DFT results

In the lab, LaCuO3 (P4/mmm) shows a volume of 11.59 Å³/atom (diffraction).
Task: estimate the r²SCAN+U result for LaCuO3 in Pm-3m.
Answer: atomic volume 11.4 Å^3/atom

Q: What does r²SCAN give for Sc₃Ir₄Zn in Im-3m, No. 229?
A: The atomic volume is 15.7 Å^3/atom.

Task: estimate the r²SCAN result for Rb₂Au₅In₃ in Ibam, No. 72.
Answer: atomic volume 26.2 Å^3/atom

When PrTiGe (P4/nmm) is measured, the volume is 22.24 Å³/atom (diffraction).
Q: What does DFT-LDA give for PrTiGe in P4/nmm, No. 129?
A: The atomic volume is 21.2 Å^3/atom.

Task: estimate the r²SCAN result for Mg₂Cd₃TeS₄ in P1, No. 1.
Answer: atomic volume 26.0 Å^3/atom

Task: estimate the r²SCAN result for β-PtO₂.
Answer: atomic volume 10.7 Å^3/atom

Q: What does HSE give for Na₂CoGaO₄ in P2₁, No. 4?
A: The atomic volume is 13.3 Å^3/atom.

Q: What does r²SCAN give for Ba₃CrSe₅ in P6₃/mcm, No. 193?
A: The atomic volume is 28.1 Å^3/atom.

Task: estimate the r²SCAN+rVV10 result for ScBr2Cl in C2/m.
Answer: atomic volume 29.0 Å^3/atom

Task: estimate the r²SCAN+rVV10 result for YI₂Cl in C2/m, No. 12.
Answer: atomic volume 39.9 Å^3/atom

Task: estimate the r²SCAN+rVV10 result for TeS₂ in R-3m, No. 166.
Answer: atomic volume 24.9 Å^3/atom

Q: What does r²SCAN give for Hf₃ZrO in Cm, No. 8?
A: The atomic volume is 18.6 Å^3/atom.

Task: estimate the r²SCAN result for NaAgF₂ in R-3m, No. 166.
Answer: atomic volume 13.3 Å^3/atom

Task: estimate the r²SCAN result for Cs2PaSe3 in Cmcm.
Answer: atomic volume 42.3 Å^3/atom

Q: What does r²SCAN+rVV10 give for AgSbTe in Pnma, No. 62?
A: The atomic volume is 32.7 Å^3/atom.

When MgZr(PO4)2·4H2O (P-1) is measured, the volume is 9.85 Å³/atom (diffraction).
Task: estimate the r²SCAN+rVV10 result for MgZr(PO₄)₂·4H₂O in P-1, No. 2.
Answer: atomic volume 9.6 Å^3/atom

Task: estimate the r²SCAN+U result for O3-NaCrO2 in R-3m.
Answer: atomic volume 10.2 Å^3/atom

Q: What does r²SCAN give for Y₅Ni₂As in I4/mcm, No. 140?
A: The atomic volume is 23.0 Å^3/atom.

Task: estimate the r²SCAN+rVV10 result for HgPtTeO₆ in P-31c, No. 163.
Answer: atomic volume 12.8 Å^3/atom

Task: estimate the r²SCAN result for GaCr5Se8 in C2/m.
Answer: atomic volume 21.4 Å^3/atom

Task: estimate the r²SCAN result for Y3CdN in Imma.
Answer: atomic volume 22.3 Å^3/atom

Task: estimate the r²SCAN+rVV10 result for AgHg₂InSe₄ in I-42m, No. 121.
Answer: atomic volume 28.3 Å^3/atom

Task: estimate the r²SCAN result for CdSiAsP in Cc, No. 9.
Answer: atomic volume 22.5 Å^3/atom

Task: estimate the r²SCAN+U result for Rb₄CuSi₂O₇ in P-1, No. 2.
Answer: atomic volume 18.5 Å^3/atom

Task: estimate the r²SCAN+rVV10 result for AgSbS in Pnma, No. 62.
Answer: atomic volume 26.6 Å^3/atom

Q: What does r²SCAN give for FeCoSi in Pnma, No. 62?
A: The atomic volume is 11.0 Å^3/atom.

Task: estimate the r²SCAN result for Fe₃CoAl₄ in P4/mmm, No. 123.
Answer: atomic volume 12.2 Å^3/atom

Task: estimate the r²SCANh result for Sr₄Sn₃O₁₀ in Cmce, No. 64.
Answer: atomic volume 15.1 Å^3/atom

Task: estimate the r²SCAN+rVV10 result for La₃N₂Cl₃ in Cmcm, No. 63.
Answer: atomic volume 22.3 Å^3/atom

Task: estimate the r²SCAN result for BaRh₃Sn₂ in P6/mmm, No. 191.
Answer: atomic volume 21.1 Å^3/atom

Experimentally, Bi2Fe4O9 (Pbam) has a volume of 13.43 Å³/atom (diffraction).
Q: What does HSE give for Bi2Fe4O9 in Pbam?
A: The atomic volume is 13.7 Å^3/atom.

Task: estimate the r²SCAN result for Sc₂ZnS in Cmcm, No. 63.
Answer: atomic volume 18.5 Å^3/atom